formula	space group	case	method	remark	result	experiment
Ni3S2	R32	+3% biaxial strain in the (0001) plane	r2SCAN	-	atomic volume 13.7 Å3/atom	unstrained Ni3S2 (R32): volume 13.60 Å³/atom (diffraction)
Hf$_2$TiMoSi$_4$	#47	pressure: 3 GPa	PBE	doubtful	N(E) within ~0.2 eV of E$_F$ 0.589 states/eV per atom	-
SnGeSi	#44	-	PBE	-	atomic volume 26.5 Å3/atom	-
Mn$_3$ZnC	#221	FM state	rSCAN	-	computed VBM–CBM gap 0.00 eV	-